First-principles data

Formula & Space group & Case & Theory & Remark & Result & measured \\
\hline
vanadium tantalum carbide (VTaC$_2$) & P$\bar{6}$m2 & - & PET-OMat-S (machine-learned potential) & - & bulk modulus 231 GPa & - \\
Au2Bi & Fd-3m & at 4 GPa & LDA & - & mean density of states in a window of roughly ±0.2 eV centred on E$_F$ 0.221 states/eV per atom & - \\
MgGeAs$_2$ (magnesium germanium arsenide) & P3m1 & - & GGA-PBE & - & volume per atom 26.2 Å^3/atom & - \\
K2PtBr4 & P4/mmm & +1% biaxial strain in the (001) plane & r²SCAN & doubtful & hole conductivity effective mass (directional harmonic mean) 3.749 m0 & - \\
diamond (carbon) & - & at 3 GPa & GGA-PBEsol & - & volume per atom 5.6 Å^3/atom & C (Fd-3m) at ambient pressure: volume 5.67 Å³/atom (293 K, diffraction) \\
ordered Ge$_{0.5}$Si$_{0.5}$C & P$\bar{6}$m2 & -2% uniaxial strain along [1-100] & PBE+D3 & - & effective mass of electrons 0.51 m0 & - \\
ordered In$_{0.5}$Ga$_{0.5}$Te & P4/mmm & - & GGA-PBE & - & E$_f$ -0.26 eV atom⁻¹ & - \\
B1 rubidium chloride & - & at 1 GPa & PET-OMAD-S (machine-learned potential) & without LO-TO splitting & highest Γ-point phonon frequency 128 cm⁻¹ & RbCl (Fm-3m): highest zone-centre phonon 118 cm⁻¹ (film, far-infrared transmission) \\
zincblende cadmium sulfide & F$\bar{4}$3m & +2.4% uniaxial strain along [111] & PBE+D4 & - & E$_{strain}$ 2.941 meV atom⁻¹; axial stress under uniaxial loading (tensile positive) 1.582 GPa & - \\
rocksalt scandium monoselenide & - & - & PBE+SOC & - & computed energy gap 0.00 eV & - \\
MgGeN$_2$ (magnesium germanium nitride) & R$\bar{3}$m & - & mBJ & - & effective mass of electrons 0.45 m0 & - \\
L10 NiCu & P4/mmm & - & LDA & - & mean carrier speed at the Fermi energy 2.975 10⁵ m/s; free-carrier plasma energy averaged over all directions 5.890 eV; ω$_p$ (basal plane) 6.154 eV; free-carrier plasma energy in the c direction 5.324 eV; orientation-averaged ρλ product 6.642 10⁻¹⁶ Ω m²; in-plane ρλ product 5.893 10⁻¹⁶ Ω m² & - \\
AuIn$_2$ intermetallic & Fm$\bar{3}$m & +3% biaxial strain in the (111) plane & GGA-PBE & - & mean density of states in a window of roughly ±0.2 eV centred on E$_F$ 0.369 states/eV per atom; mean carrier speed at the Fermi energy 11.14 10⁵ m/s; average of the two in-plane principal stresses (tension taken as positive) 2.622 GPa & - \\
TiW$_2$ intermetallic & P$\bar{3}$m1 & - & r²SCAN & - & intrinsic resistivity at 300 K 15.6 uOhm cm & - \\
indium palladium antimonide (InPd$_2$Sb) & P$\bar{6}$m2 & - & GGA-PBEsol & - & lowest ω$_{opt}$(Γ) (< 0 if imaginary) 112.7 cm⁻¹; phonon-limited basal-plane resistivity at 300 K 11.59 uOhm cm; c-axis resistivity due to electron-phonon scattering at 300 K 29.46 uOhm cm; electron-phonon coupling constant λ 0.486; electron MFP at 300 K 7.608 nm & - \\
AgCu$_2$Sn intermetallic & P$\bar{6}$m2 & - & PET-OMat-S (machine-learned potential) & - & arithmetic mean of the Voigt and Reuss shear moduli 13.59 GPa; Young's modulus E in the Hill approximation 38.60 GPa; elastic tensor component C$_{11}$ 90.64 GPa; elastic tensor component C$_{12}$ 80.76 GPa; elastic tensor component C$_{13}$ 66.13 GPa; elastic tensor component C$_{33}$ 121.6 GPa & - \\